PBEsol predicts that calcium titanium vanadium oxide (Ca₂TiVO₆) (P4/mmm) (at 3 GPa) has a volume of 10.8 Å^3/atom.
BLYP gives cadmium mercury zinc oxide (CdHg₃Zn₂O₆) (P3m1) (at 9 GPa) a volume of 15.2 Å^3/atom.
r2SCAN predicts that Ag₂In intermetallic (P6₃/mmc) has a volume of 19.1 Å^3/atom.
PET-OMat-S (machine-learned potential) predicts that ordered CsGeCl₁.₅Br₁.₅ (Cm) has a volume of 36.6 Å^3/atom.
PET-OMat-S (machine-learned potential) predicts that CsO (Immm) (+3% uniaxial strain along [001]) has a volume of 28.0 Å^3/atom. In the lab, unstrained CsO (Immm) shows a volume of 26.11 Å³/atom (diffraction).
WC predicts that Ti₂CSn MAX phase (P6₃/mmc) has a volume of 14.7 Å^3/atom.
PBE predicts that potassium gold antimonide (K₃Au₃Sb₂) (R3̄m) ([0001] axis strained uniaxially by +1.5%) has a volume of 32.1 Å^3/atom. When unstrained K3Au3Sb2 (R-3m) is measured, the volume is 29.83 Å³/atom (diffraction).
PBE+D3(BJ) gives zirconium silicon telluride (P4/nmm) ((100)-plane biaxial strain: -0.5%) a volume of 20.4 Å^3/atom. Experiment gives unstrained ZrSiTe (P4/nmm) a volume of 21.58 Å³/atom (diffraction).